DFT results

Within HISS, CdCN2 (I-42d, No. 122) ((100) plane strained biaxially by -1.5%) is found to have a mean atomic volume of 16.7 Å³/atom. Measurements on unstrained CdCN2 (R-3m) find a volume of 13.10 Å³/atom (diffraction).
Within mBEEF, Y3GeTe2 (C2/m, No. 12) is found to have a density of states N(E) averaged over approximately EF ± 0.4 eV of 0.333 states/eV per atom.